Calculated properties

- Na$_3$LiSe$_4$ (Amm2): vdW-DF3-opt2 (remark: doubtful) electron effective mass 0.54 electron masses
- In (Pm-3n): rMS-RPBEl volume 27.1 Å³ per atom; vs experimental value: In (I4/mmm): volume 25.49 Å³/atom (diffraction)
- LiRa$_2$ReO$_6$ (Fm$\bar{3}$m): HSE volume 14.2 Å³ per atom
- Ta4Nb7 (P-1), -1% biaxial strain in the (001) plane: BEEF-vdW calculated band gap 0.00 eV
- Mg$_3$Zn$_5$S$_6$Se$_2$ (P3m1): PET-MAD-S 1.6 (machine-learned potential) lowest optical phonon at the zone centre (negative if imaginary) 28.61 cm⁻¹
- Cu2TiF6 (P-31m): GGA-PBEsol lowest optical phonon at the zone centre (negative if imaginary) 57.72 cm⁻¹
- Ca$_2$HfTiO$_6$ (I4/m), at 6 GPa: PET-MAD-S 1.6+D3(BJ) (machine-learned potential) volume 11.5 Å³ per atom
- Sc$_6$O (P$\bar{3}$1m), -3.6% biaxial strain in the (0001) plane, other dimensions held: GGA-PBEsol calculated band gap 0.00 eV
- V6CrGe (Pm-3), +2.4% uniaxial strain along [001]: r²SCAN density of states within about 0.2 eV of the Fermi level 0.817 states/eV per atom, energy relative to the unstrained cell 6.191 meV/atom, uniaxial stress, positive in tension 6.302 GPa
- ZrCrIr$_6$ (P4/mmm), on the lattice of TaCrIr6: PBEsol+DMFT largest lasting moment of a d shell in the paramagnet 0.756 μB, largest instantaneous moment of a d shell 2.197 μB, mass enhancement of the quasiparticles 1.277
- ZrTiWTe$_6$ (P$\bar{3}$1c): r²SCAN+rVV10 formation energy -0.55 eV per atom
- HfOI$_2$ (R3m), at 1.5 GPa: TASK onset of strong absorption (10 per μm) 3.483 eV, reflectance at 589 nm 21.10 %, refractive index at 589 nm 2.685, extinction coefficient at 589 nm 0.180, refractive index at 193 nm 2.163, extinction coefficient at 193 nm 1.359
- HfSeCl2 (R3m): GGA-PBEsol hole mass (harmonic mean over directions) 0.638 m_e
- Nb$_2$Co$_3$Zn$_2$ (R$\bar{3}$m), spins alternating (10-10) planes: GGA-PBEsol magnetic moment 0.00 μB per atom
- PdPtCu2O4 (P2/m), -1% uniaxial strain along [001]: r²SCAN lattice constant a 5.080 Å, lattice constant b 2.929 Å, lattice constant c 6.158 Å, density 9.238 g/cm³, mean distance to the nearest neighbour 1.949 Å, shortest distance from Pt to its first shell of neighbours 1.918 Å
- Cd$_4$PbTe$_5$ (R$\bar{3}$m): r²SCAN (remark: doubtful) density of states within about 0.2 eV of the Fermi level 0.236 states/eV per atom
- C$_{12}$H$_6$S$_6$ (C2/c), on the lattice of C12H6Se6: PBEsol+D3(BJ) calculated band gap 0.97 eV
- CaLa$_2$RhO$_6$ (R$\bar{3}$), -2.25% biaxial strain in the (0001) plane: GGA-PBEsol spin polarisation near the Fermi level -83.46 %, largest spin moment on one atom 0.538 μB, energy relative to the unstrained cell 10.84 meV/atom, mean in-plane stress, positive in tension -5.819 GPa
- C$_{14}$H$_{16}$Ag$_2$N$_6$O$_8$ (P$\bar{1}$): evGW@r²SCAN calculated smallest direct gap 6.194 eV
- cubic perovskite SrTiO$_3$, +2.4% biaxial strain in the (111) plane: GW (G0W0@r²SCAN) calculated smallest direct gap 3.518 eV; vs experimental value: unstrained SrTiO3 (perovskite, Pm-3m): smallest direct gap 3.75 eV (ellipsometry)
- SiSb$_4$Se$_7$ (P$\bar{3}$m1), on the lattice of SiSb4Te7: vdW-DF3-opt2 density of states within about 0.4 eV of the Fermi level 0.332 states/eV per atom
- Nb$_3$CrAl$_2$C$_2$ (P3m1): HSEsol calculated band gap 0.00 eV
- NiPd$_2$Fe (P4/mmm), -1% biaxial strain in the (001) plane: PBEsol+DMFT largest lasting moment of a d shell in the paramagnet 2.863 μB, largest instantaneous moment of a d shell 2.994 μB
- AgNi$_2$VS$_4$ (P$\bar{4}$2m), -1% biaxial strain in the (001) plane: v2-sregTM magnetic moment 0.24 μB per atom
- InZrCu$_4$ (F$\bar{4}$3m): PET-OMAD-S (machine-learned potential) lowest optical phonon at the zone centre (negative if imaginary) 86.69 cm⁻¹
- NaLaHf$_2$O$_6$ (R3): HSE electron effective mass 1.23 electron masses
- TlNiAlF6 (P312), +1.2% biaxial strain in the (0001) plane: GGA-PBEsol magnetic moment 0.22 μB per atom
- YInF$_6$ (R$\bar{3}$): PET-MAD-S 1.6 (machine-learned potential) formation energy -3.61 eV per atom
- Ta$_3$CrW$_2$C$_3$ (P3m1): BEEF-vdW formation energy -0.33 eV per atom
- Ag$_2$Cu$_3$ (R$\bar{3}$m), on the lattice of Rh2Cu3: r²SCAN mean distance to the nearest neighbour 2.507 Å, mean distance from the Ag site to its 12 nearest neighbours 2.684 Å
- InSe$_2$ (P1): HSE bulk modulus 12 GPa
- Sn (P6/mmm): SOGGA density of states within about 0.2 eV of the Fermi level 0.469 states/eV per atom, mean Fermi velocity 14.72 10⁵ m/s